Te (P3121): theory against experiment

Young's modulus: calculated: PET-MAD-S 1.6 (machine-learned potential) 21.02 GPa; PET-OMAD-S (machine-learned potential) 62.59 GPa; DFT (r2SCAN) 27.54 GPa; PET-MAD-S 1.6+D3(BJ) (machine-learned potential) 25.37 GPa; RPBE 28.57 GPa; DFT (PBEsol) 57.58 GPa; DFT (PBE) 66.47 GPa; DFT-LDA 62.33 GPa | experiment: 41 GPa
Transverse speed of sound: calculated: DFT-LDA 1.952 km/s; DFT (PBEsol) 1.878 km/s; DFT (PBE) 2.055 km/s; PET-MAD-S 1.6+D3(BJ) (machine-learned potential) 1.263 km/s; PET-OMAD-S (machine-learned potential) 1.99 km/s; DFT (r2SCAN) 1.39 km/s; RPBE 1.439 km/s; PET-MAD-S 1.6 (machine-learned potential) 1.179 km/s | experiment: 1.41 km/s (polycrystal, 98% dense, ultrasonic pulse-echo)
Band gap: calculated: AM05 0.31 eV; rMGGAC 1.13 eV; rSCAN 0.47 eV; DFT (PBE) 0.30 eV; QSGW 1.19 eV; GW (G0W0@r²SCAN) 1.05 eV; DFT (PBEsol) 0.00 eV; r²SCAN+D4 0.34 eV; GW (G0W0@LDA) 0.60 eV; hybrid DFT (HSE06) 0.85 eV; DFT (r2SCAN) 0.48 eV; mBJ 0.72 eV; DFT-LDA 0.40 eV; WC 0.44 eV | experiment: 0.33 eV; 0.32 eV (298 K); 0.33 eV (bulk); 0.34 eV (hexagonal)
Lattice constant c: calculated: rVV10 6.025 Å; DFT (r2SCAN) 5.911 Å; hybrid DFT (HSE06) 5.802 Å; DFT (PBE) 5.894 Å | experiment: 5.9 Å (hexagonal)
C13: calculated: PET-MAD-S 1.6 (machine-learned potential) 17.65 GPa; DFT (PBE) 45.63 GPa; PET-MAD-S 1.6+D3(BJ) (machine-learned potential) 21.66 GPa; DFT (r2SCAN) 16.84 GPa; DFT (PBEsol) 33.45 GPa; PET-OMAD-S (machine-learned potential) 28.44 GPa; RPBE 18.16 GPa; DFT-LDA 35.8 GPa | experiment: 24.9 GPa (trigonal, single crystal, 298 K)